DFT results

Crystal  Space group  System  Functional  Remark  V/N [Å^3/atom]  experiment
AlGeW4  I422  -  r2SCAN+SOC  -  15.2  -
Pt3S2Se2Te2  P3m1  -  LDA  doubtful: it relaxed to a cell whose proportions differ from the given one's by over 8%  19.8  -
Hf3Sn  Pm-3m  -  HSE06  -  21.8  -
ordered Sn0.25Si0.25Ge0.5  C2/m  -  HISS  -  24.4  -
Cs2F6LiMo  Fm-3m  -  PBEsol  -  15.8  -
Ni4SiY  Cmmm  -  GAM  -  13.5  -
AgNi2PdTi8  I4/mmm  -  EAM (force field)  -  16.4  -
Hf2RuTa2  I4/mmm  -  PBEsol  -  18.2  -
ordered Cd0.25Hg0.25Zn0.5Se  Cm  -2% uniaxial strain along [100]  Stillinger-Weber (force field)  -  25.0  -
ordered Hf0.75Ti0.25O2  C2/m  -  PBEsol  -  11.9  -
ordered Mg0.5Zn0.5O  P4/nmm  +1.5% uniaxial strain along [100]  r²SCAN  -  9.6  -
AuCsTe2Zn  Cmme  -  rev-vdW-DF2  -  35.1  -
Au2CdSe4Si  I-42m  -  HSE06  -  25.4  -
Cu3Mg3S4Te2  P3m1  -  MACE-MPA-0 (machine-learned potential)  -  23.4  -
BaSnF4  Amm2  -  PET-MAD-S 1.6 (machine-learned potential)  -  18.9  -
CoGeMg  P4/nmm  +1.5% biaxial strain in the (001) plane  r2SCAN+rVV10  -  15.3  -
AsBrCaSr  R3m  -  mBEEF  -  31.6  -
MgSeTe2Zn2  P3m1  +2.4% uniaxial strain along [0001]  revTPSS  -  28.3  -
Co2Fe2NiPt3  Fmmm  -  EAM (force field)  -  12.3  -
ordered WNi3Mg1.5Zn0.5  I4mm  -  MS-B86bl  -  13.1  -
ordered Sn0.5Ge0.5InN2  I-42m  -  SevenNet-l3i5 (machine-learned potential)  -  15.5  -
IrMgTi2  Fm-3m  -  AM05+SOC  -  15.6  -
PdSb3Ta2  P-4m2  -  SCAN  -  19.9  -
AlCoMn2  F-43m  +1.5% biaxial strain in the (110) plane  r²SCAN  doubtful: the run may have ended in a false, metastable or unconverged electronic or spin state  13.1  -
Co3Ga2Ge  Cmmm  -  vdW-DF2  -  13.2  -
Al2CuPt  Cmmm  -  N12  -  13.6  -
MgCd4ZnTe6  P3m1  -  r²SCAN  -  33.9  -
LiSTeY  P3m1  -  mBEEF  -  26.5  -
GaPd2Sc  P63/mmc  -  r²SCAN  -  17.0  GaPd2Sc (Fm-3m): volume = 15.97 Å³/atom (diffraction)
La4Rh4AgAu  C2/m  -  PBEsol  -  22.5  -
RbAgZnS2  C2/c  -  PBEsol  -  23.1  -
MgCd4Se2Te3  R3m  -  OFR2  -  31.5  -